Calculated properties

- cubic nickel sulphide (NiS) (space group Fm-3m), under uniaxial strain of +3% in the [111] direction: LDA density of states within about 0.4 eV of the Fermi level 0.776 states/eV per atom, largest spin moment on one atom 0.000 μB [experimental value: unstrained NiS (P63/mmc): ordered moment = 1.66 μB (for Ni, 4.2 K, neutron powder diffraction)]
- orthorhombic Nb3HfO8 (space group Pmmm): PBEsol density of states within about 0.4 eV of the Fermi level 0.446 states/eV per atom
- hexagonal rhenium selenide sulfide (ReSeS) (space group P-6m2): PBE density of states within about 0.4 eV of the Fermi level 0.719 states/eV per atom
- rhombohedral Au4Y3 (space group R-3): r2SCAN density of states within about 0.4 eV of the Fermi level 0.558 states/eV per atom
- orthorhombic MnRuO4 (space group Pmmm), -1% (001) biaxial strain: PBEsol density of states within about 0.4 eV of the Fermi level 0.541 states/eV per atom, largest spin moment on one atom 2.473 μB, energy relative to the unstrained cell 4.099 meV/atom, mean in-plane stress, positive in tension -6.372 GPa
- cubic chromium disulfide (CrS2) (space group Fd-3m), +3% biaxial (001) strain at constant perpendicular cell length: PBEsol density of states within about 0.4 eV of the Fermi level 0.687 states/eV per atom, spin polarisation near the Fermi level 79.46 %, largest spin moment on one atom 2.299 μB, energy relative to the unstrained cell 10.00 meV/atom, mean in-plane stress, positive in tension 3.069 GPa
- rhombohedral Mn4MgS6 (space group R-3): PBEsol density of states within about 0.4 eV of the Fermi level 0.572 states/eV per atom, spin polarisation near the Fermi level -1.47 %, largest spin moment on one atom 3.154 μB
- Ti5HfCN5 (space group P3m1): PBEsol density of states within about 0.4 eV of the Fermi level 0.365 states/eV per atom